Q: What does AK13 give for a Mo_Ge center in tetragonal copper cadmium germanium selenide (substituted fraction x = 1/5)?
A: The calculated widest gap near the Fermi level is 0.672 eV and the calculated gap between filled and empty levels is 0.672 eV.
In the lab, undoped Cu2CdGeSe4 (α, stannite type, I-42m) shows a band gap of 1.2 eV.

Q: What does WC give for iron disilicide (space group Cmce)?
A: The calculated widest gap near the Fermi level is 0.705 eV and the calculated gap between filled and empty levels is 0.705 eV.
As measured, it has a band gap of 0.87 eV (direct, optical absorption).

Task: estimate the r²SCANh result for a neutral Cl vacancy (site 1 of 2) in Na2PbCdCl6 (space group R3) (30-atom cell).
Answer: calculated widest gap near the Fermi level 2.851 eV, calculated gap between filled and empty levels 1.247 eV, net spin moment of the cell 1 μB and largest spin moment on one atom 0.308 μB

Task: estimate the DFT (r2SCAN) result for a Pb_Sn center in orthorhombic calcium stannate (substituted fraction x = 1/8).
Answer: calculated widest gap near the Fermi level 2.744 eV and calculated gap between filled and empty levels 2.744 eV
As measured, undoped CaSnO3 (Pnma) has an optical gap of 4.44 eV (at an unstated temperature).